compound & symmetry & case & method & remark & result & observed \\
\hline
Sn2Al2Ba3 & - & (100)-oriented film, thickness ~11 Å, Ga replacing the outermost Al atoms & rev-vdW-DF2 & - & work function φ 3.17 eV & - \\
Ge8SSe3Te4 & Pm & P_{Te} (site 4 of 4), 1-in-8 replacement & MACE-MPA-0 (machine-learned potential) & doubtful: it includes the strain energy of another functional's geometry & ΔE_sub 0.71 eV & - \\
B11 TiAg & P4/nmm & W substituting for Ti, 1 in 16 & optB88-vdW & doubtful: it includes the strain energy of another functional's geometry & ΔE_sub 1.15 eV & - \\
Sc2S3(10-10) surface & R-3c & film thickness 7.4 Å & r²SCAN & - & calculated min. direct gap 2.079 eV & bulk Sc2S3 (Fddd): band gap = 2.8 eV \\
JBW-type SiO2 & - & N_{O} (site 2 of 4), 1-in-24 replacement & GGA-PBEsol & - & ΔE_sub 5.36 eV & - \\
Ta2Mo & C2/m & (100) surface, 12.0 Å film & HSE06 & - & calculated band gap 0.00 eV & - \\
Cu2GeS3(010) surface & Cmc2_1 & film thickness 9.6 Å & r²SCAN & - & surface energy σ 0.38 J/m^2 & - \\
YCaCu2NaS4 & P-42m & - & GGA-PBEsol & - & mean atomic volume 22.9 Å³/atom & - \\
rocksalt TaC & - & Ca_{Ta}, 1-in-27 replacement & r²SCAN & doubtful: the cell may not be fully relaxed & electronic DOS in a window of about ±0.4 eV centered on the Fermi energy 0.283 states/eV per atom & - \\
CBiO3 & R-3m & - & HSE06+D3 & - & calculated band gap 2.60 eV & - \\
PbS & P6_3/mmc & - & MACE-MPA-0 (machine-learned potential) & - & mean atomic volume 27.6 Å³/atom & PbS (Fm-3m): volume = 25.98 Å³/atom (200 K, diffraction) \\
Ni4La6N6SbP3 & Amm2 & - & HSE06 & - & electronic DOS in a window of about ±0.4 eV centered on the Fermi energy 0.228 states/eV per atom; ΔH_mix relative to La3Ni2N3P2 (I4/mmm) and La3Ni2N3Sb2 (I4/mmm) 13.44 meV atom⁻¹ & - \\